First-principles data

tetragonal AgInSe2; r²SCAN; cell volume per atom 28.1 Å³ per atom [experimental value: volume = 27.00 Å³/atom (diffraction)]
KCu4Sb2 (space group R-3m); r2SCAN+rVV10; E_form -0.16 eV/atom
FHHgO (space group P2_12_12_1, orthorhombic); r2SCAN+rVV10; cell volume per atom 12.4 Å³ per atom [experimental value: volume = 12.59 Å³/atom (diffraction)]
HoY7O12 (space group I212121); HSE06; lattice thermal conductivity along the a axis at 300 K from the Boltzmann transport equation with HSE06 10.42 W/(m·K); phononic thermal conductivity κ_ph parallel to the crystallographic b axis at 300 K from the BTE at the HSE06 level 10.34 W/(m·K); lattice thermal conductivity along the c axis at 300 K (BTE, HSE06) 10.31 W/(m·K); phonon mean free path at which the normalized cumulative κ_L reaches 0.5 (BTE with HSE06, T = 300 K) 129.7 nm; Tr(κ_L)/3 of the isotope-pure crystal at 300 K from the phonon Boltzmann equation with HSE06 10.36 W/(m·K); four-phonon contribution to the total scattering rate of heat-carrying phonons at 300 K (HSE06) 1.92 %
BiO3Sc (space group C2/c, monoclinic); r²SCAN; magnetic moment per atom 0.00 μ_B/atom
BeTe (space group F-43m); r²SCAN; phonon thermal conductivity κ_ph in the direction where it is highest, from the Boltzmann equation with r2SCAN at 300 K 77.26 W/(m·K)
MnSi2Sm (space group Cmcm, orthorhombic); r²SCAN; shear modulus 70 GPa; E 167 GPa
HoO4V (space group I4_1/a, tetragonal); r²SCAN (remark: 4f moments left out); magnetic moment per atom 0.00 μ_B/atom
O2PbSr (space group P2_1/m, monoclinic); HSE06; calculated direct gap E_g^dir 3.42 eV
CeHf7O16 (space group P1); Boltzmann equation in r2SCAN; coherence fraction κ_C/(κ_P + κ_C) at 300 K from r2SCAN BTE calculations 10.89 %; max-to-min anisotropy ratio of the phonon thermal conductivity at 300 K from r²SCAN BTE calculations 1.20; smallest principal value of the lattice thermal conductivity tensor at 300 K from the Boltzmann transport equation with r²SCAN 5.37 W/(m·K); average phonon linewidth-to-frequency ratio at 300 K from the Boltzmann transport equation with r2SCAN 2.06 %; avg. lattice thermal conductivity (LTC) at 300 K with the r2SCAN meta-GGA 5.9 W/(m·K)
N3Sc2Ti2 (space group C2/m, monoclinic); r²SCAN; bulk modulus B_0 190 GPa
CoGaMn (space group P3m1, trigonal); r²SCAN; imaginary part of the interband dielectric function averaged over 800–2500 nm 28.2; volume-normalized absorption cross-section of a small spherical particle in water, averaged over λ = 700–1350 nm 4.1 μm² per μm³; volume-normalized absorption cross-section of a small spherical particle in water, averaged over λ = 400–700 nm 11.1 μm² per μm³